LiVS2 (P-3m1): calculated and measured properties

### Lattice constant c
| source | value | notes |
|---|---|---|
| lab | 6.138 Å | - |
| DFT (LDA) | 6.102 Å | calculated |

### Volume
| source | value | notes |
|---|---|---|
| lab | 15.19 Å³/atom | diffraction |
| r2SCANh | 15.98 Å³/atom | calculated |
| DFT (LDA) | 13.86 Å³/atom | calculated |
| r2SCAN+rVV10 | 15.53 Å³/atom | calculated |
| DFT (PBEsol) | 14.32 Å³/atom | calculated |
| DFT (r2SCAN) | 15.77 Å³/atom | calculated |
| SevenNet-l3i5 (machine-learned potential) | 15.22 Å³/atom | calculated |
| PET-OMat-S (machine-learned potential) | 14.77 Å³/atom | calculated |
| DFT (PBE) | 15.48 Å³/atom | calculated |

### Lattice constant a
| source | value | notes |
|---|---|---|
| lab | 3.38 Å | - |
| DFT (LDA) | 3.239 Å | calculated |